Computed values

IrHS2 (Pnnm) was studied in r2SCAN, where its formation energy equals -0.37 eV/atom.
cubic double perovskite BiNaRb₂F₆ was studied in r2SCAN, where its crystallographic density D_x equals 4.73 g/cm3, its energy relative to the most stable decomposition products equals 16 meV per atom and its energy of cohesion equals 3.85 eV/atom.
Cu₄Y₂P₅ (No. 139) was studied in r2SCAN, where its formation energy equals -0.74 eV/atom.
MgP4 (P41212) was studied in LAK, where its formation energy equals -0.40 eV/atom.
Within r²SCAN+rVV10, RbCl (Pm-3m) is found to have a crystallographic density D_x of 3.42 g/cm3, an energy relative to the most stable decomposition products of -357 meV per atom and an energy of cohesion of 3.35 eV/atom. Experiment gives RbCl (Fm-3m) a cohesive energy of 3.3 eV per atom. Experiment gives RbCl (rock salt, Fm-3m) a density of 2.797 g/cm³ (300 K, X-ray density).
KRbO (No. 216) was studied in r2SCAN, where its computed smallest direct band-gap energy E_g,dir equals 2.60 eV.
Ta₂CSb₂ (No. 164) (NSP calculation) was studied in r²SCAN+rVV10, where its formation energy equals -0.35 eV/atom.
SrMnO4 (P21/c) was studied in r²SCAN+U, where its cell volume per atom equals 14.2 Å³ per atom.
Co₂Li₂GeO₅ (No. 2) (pH: 7) was studied in a Pourbaix diagram (r²SCAN+U, with tabulated energies of ions and oxides), where its thermodynamic driving force for aqueous decomposition at pH 7 and a potential of 1.23 V equals 0.25 eV/atom, its dissolved plus gaseous atom fraction on an O- and H-free basis (pH = 7, E = 1.23 V) equals 60 % and its volume of O-bearing solid corrosion products normalized to the volume of material consumed (pH 7, 1.23 V) equals 0.7.
Within r²SCAN+rVV10, HgTa₃Ti₂F₂ (No. 12) is found to have a cell volume per atom of 16.5 Å³ per atom.
Within HSE06, AlOI (No. 59) is found to have a computed smallest direct band-gap energy E_g,dir of 3.09 eV and a computed band gap including spin-orbit coupling of 3.07 eV.
Lu₂LiCsSe₄ (No. 166) was studied in HSE06, where its computed smallest direct band-gap energy E_g,dir equals 3.26 eV.